DFT results

MGGAC gives Ag incorporated on the Lu sublattice in zircon LuO4V (1 in 6) a theoretical widest band gap in the vicinity of the Fermi level of 2.532 eV and a theoretical energy of the lowest unoccupied state relative to the highest occupied state of 0.000 eV. Measurements on undoped LuO4V (I41/amd) find a band gap of 3.87 eV (luminescence excitation spectra).
PBEsol predicts that a neutral In-site vacancy (next to 1 N) in trigonal In3NP2 (P3m1) (under +0.8% of biaxial strain in the (0001) plane ({111} on the underlying cubic axes), 24-atom cell) has a total spin moment per cell of 1.079 Bohr magnetons.
N12-SX gives Na3LiWO5 (P-1) a theoretical direct band gap of 5.335 eV.
HSE06 predicts that a neutral C-on-N antisite (site 1 of 4) in Zr3Nb2CN4 (Cm) (30-atom cell) has a D(E) averaged from about 0.4 eV below to about 0.4 eV above EF of 0.298 states/eV per atom.
PBEsol gives Zn substituting for Pt (next to 3 Ga, 4 Pt and 4 Y) in Y2Pt4InGa (P-3m1) (25% Zn) a D(E) averaged from about 0.4 eV below to about 0.4 eV above EF of 0.429 states/eV per atom.
r²SCAN gives tetragonal N2Ti5V3 (I4/mmm) a mean atomic volume of 13.5 A^3/atom.
r²SCAN gives Bi incorporated on the Sb sublattice in tetragonal Sb2TiV5 (P-4m2) (1 in 8) a D(E) averaged from about 0.4 eV below to about 0.4 eV above EF of 0.993 states/eV per atom.
HSE06 gives PdNiF6 (R-3) a mean atomic volume of 12.3 A^3/atom.